silver(II) oxide (P4₂/mmc) / LDA / volume: 14 Å³/atom; vs measured: AgO (C2/c): volume = 13.33 Å³/atom (diffraction)
Pd₅SiP (P4/mmm) / GGA-PBEsol / volume: 14 Å³/atom
Ga₂S₂Te (I4₁md) / PET-MAD-S 1.6 (machine-learned potential) / volume: 26 Å³/atom
Mg2LaHgP3 (P63/mmc) / GGA-PBEsol / volume: 23 Å³/atom
YAuAgGa (Imm2) / PET-OMat-S (machine-learned potential) / volume: 20 Å³/atom
ordered Cd₀.₅Mg₀.₅S₀.₂₅Te₀.₅Se₀.₂₅ (Amm2) / PET-OMat-S (machine-learned potential) / volume: 31 Å³/atom
MgYAg2 (Fm-3m) / WC / volume: 21 Å³/atom
Mg2Zn2S3Te (Amm2), at 4 GPa / r²SCAN / volume: 22 Å³/atom
Li₃SbTe₄ (I-42m) / HSE06 / volume: 32 Å³/atom
Pd₂CuAl₃ (P-3m1) / PET-OMat-S (machine-learned potential) / volume: 14 Å³/atom
Pt₂Pd₃Li (P4/mmm) / SevenNet-0 (machine-learned potential) / volume: 15 Å³/atom
cadmium telluride (P4₂/mnm) / SCAN+rVV10 / volume: 36 Å³/atom; vs measured: CdTe (F-43m): volume = 34.01 Å³/atom (diffraction)
TaMo₄ (I4/m) / LDA / volume: 16 Å³/atom
ordered Cs₀.₅K₀.₅CdAs (C2/m) / r²SCAN+D3(BJ)-ATM / volume: 32 Å³/atom
Mg₄RhZn (P4/mmm) / LDA / volume: 17 Å³/atom
ScMn₂Si₂ (I4/mmm) / SCAN+rVV10 / volume: 14 Å³/atom